Calculated properties

Q: What does DFT (PBE) give for the (100) anatase-type zirconia surface (film thickness 10.1 Å)?
A: The average nearest-neighbor distance ⟨dNN⟩ is 2.029 Å, the geometric slab thickness excluding atomic radii is 8.564 Å and the minimum distance between any two atoms is 1.954 Å.

Q: What does DFT (PBEsol) give for a neutral Zr monovacancy (V_Zr) in AlSnZr₆ (Pm-3) (32 atoms/cell)?
A: The electronic density of states near the Fermi level (within about 0.4 eV) is 1.177 states/eV per atom.

Q: What does r2SCAN+rVV10 give for a 2D form of 3R-molybdenum disulfide (R3m) (thickness 1 layer)?
A: The electron affinity is 4.23 eV.
When MoS2 (P63/mmc) is measured, the electron affinity is 4 eV.

Task: estimate the DFT (PBEsol) result for a neutral In monovacancy (V_In) in wurtzite indium nitride (P6₃mc) ((0001)-oriented, in-plane biaxial strain of -1.5%, supercell size 36 atoms) (remark: doubtful: the moment doesn't fit the electron count, so bands are partly filled on this k-mesh).
Answer: total spin magnetic moment of the cell 2.852 μB and highest spin magnetic moment among all atomic sites 0.526 μB

Q: What does DFT (PBE) give for the (0001) surface of WSn2 (P6222) (15.0 Å film)?
A: The workfunction is 4.16 eV.

Q: What does PET-OMAD-S+D3(BJ) (machine-learned potential) give for S₇Se₃Sn₅ (Cm)?
A: The minimum optical phonon frequency ω_min at the Γ point (imaginary modes negative) is 33.42 1/cm.

Q: What does HSE06@PBE give for a 2D form of CdCl₈Zn₃ (R-3m) (thickness 1 layer)?
A: The ionization potential is 8.75 eV.

Task: estimate the DFT (r2SCAN) result for Au₃W₅ (Im-3m) (remark: doubtful: the cell and its end members may not have kept one structure).
Answer: mixing energy relative to W and Au in the Im-3m structure 698.2 meV atom⁻¹

Task: estimate the PW91 result for Ga₂NbTi (Pmmm) (remark: doubtful: it includes the strain energy of another functional's geometry).
Answer: formation enthalpy -0.33 eV per atom

Task: estimate the DFT-LDA result for GeS₃SeSn (C2/m) (remark: doubtful: differences from other cells or methods may come from unequal k-meshes, smearings or other settings).
Answer: shear modulus (VRH average) 29.08 GPa and Young's modulus (Voigt–Reuss–Hill average) 72.74 GPa

Q: What does PBE+D4 give for Br₂O₁₁Te₆ (Cmcm)?
A: The calculated width of the largest electronic gap close to EF is 2.659 eV and the calculated HOMO-LUMO gap is 2.659 eV.

Q: What does DFT (PBE) give for a 2D form of S₂SeSn₂Te?
A: The calculated bandgap is 0.00 eV.

Q: What does DFT-LDA give for C substituting for N (site 2 of 2) in beta-Si3N4 (P63/m) (1 in 16)?
A: The total spin magnetic moment of the cell is 1 μB and the highest spin magnetic moment among all atomic sites is 0.651 μB.

Task: estimate the DFT (PBE) result for neutral Zr on the Mo site (Zr_Mo) in MoSe₄Zr (P-6m2) (vs. pure elements, 24 atoms/cell) (remark: doubtful: it includes the strain energy of another functional's geometry).
Answer: E_form -1.27 eV

Q: What does AM05 give for 2H-barium manganite (P6₃/mmc)?
A: The magnetic moment per atom is 0.59 Bohr magnetons per atom.

Q: What does MS2 give for Br incorporated on the Cl sublattice (Br_Cl) in CdClHO (P6₃mc) (1 out of 8)?
A: The calculated width of the largest electronic gap close to EF is 2.629 eV and the calculated HOMO-LUMO gap is 2.629 eV.

Q: What does DFT (r2SCAN) give for Mo₂TaW₅ (Pm)?
A: The electronic density of states near the Fermi level (within about 0.4 eV) is 0.414 states/eV per atom.

Q: What does r2SCAN+D3(BJ) give for a 2D form of Hf₂S₂Se₄Zr (Cm) (2-layer)?
A: The directional harmonic mean hole mass ⟨1/mh*⟩⁻¹ is 0.226 m_e.

Q: What does hybrid DFT (HSE06) give for NbSe₈V₃ (C2/m)?
A: The highest spin magnetic moment among all atomic sites is 1.797 μB.

Task: estimate the SevenNet-0 (machine-learned potential) result for HfZrO4 (Pc).
Answer: energy of mixing ΔE_mix (reference states: HfO₂ and ZrO₂, both in space group P21/c) -0.203 meV atom⁻¹

Q: What does PBE+D3(BJ) give for a sheet of 1T-SnSe2 (P-3m1) (3 layers)?
A: The calculated lowest direct bandgap is 0.939 eV.
As measured, bulk SnSe2 (P-3m1) has a smallest direct gap of 1.62 eV (optical measurement).

Q: What does BLYP give for the (101) surface of CuO (P42/mmc) (5.0 Å film)?
A: The surface formation energy is 0.53 J/m^2.

Task: estimate the DFT (PBE) result for the (100) AlIn₂NSb₂ surface (I-4m2) (film thickness 4.1 Å).
Answer: electronic density of states near the Fermi level (within about 0.2 eV) 0.161 states/eV per atom

Task: estimate the HSE06@PBE result for the (110) surface of HfSiO4 (I41/amd) (7.0 Å film).
Answer: electron affinity 3.05 eV

Q: What does DFT (PBEsol) give for Hf7TiC5 (Cm)?
A: The formation enthalpy is -0.82 eV per atom.

Task: estimate the DFT (PBE) result for the (11-20) AsGaInSb surface (R3m) (film thickness 6.6 Å).
Answer: average nearest-neighbor distance ⟨dNN⟩ 2.612 Å, geometric slab thickness excluding atomic radii 5.248 Å and minimum distance between any two atoms 2.509 Å

Task: estimate the DFT (PBEsol) result for Sn incorporated on the Ga sublattice (Sn_Ga) in Ga₃Nb₂Zr₃ (P6₃/mcm) (1 out of 12).
Answer: energy of substitution 0.02 eV

Q: What does DFT (PBE) give for MoN₂Nb (P6₃/mmc)?
A: The electronic density of states near the Fermi level (within about 0.4 eV) is 0.339 states/eV per atom.

Task: estimate the DFT (PBEsol) result for Ba₂Pt₃Sb₃Sr (R32).
Answer: electronic density of states near the Fermi level (within about 0.4 eV) 0.550 states/eV per atom

Task: estimate the PET-OMat-S+D3(BJ) (machine-learned potential) result for Al₂NP (R3m).
Answer: atomic volume 14.8 Å3/atom

Q: What does DFT (PBEsol) give for Si incorporated on the Al sublattice (Si_Al) in Al₂As₃Ga (Imm2) (10% Si substitution)?
A: The lattice parameter along the a axis is 4.011 Å, the b-axis length is 12.10 Å, the unit-cell parameter c is 5.666 Å, the average distance from the dopant site to its 4 nearest neighbors is 2.404 Å and the relative change in mean atomic volume is -0.331 %.

Task: estimate the HSE06@PBE result for the (11-20) AlAsInP surface (R3m) (film thickness 4.1 Å).
Answer: calculated lowest direct bandgap 2.692 eV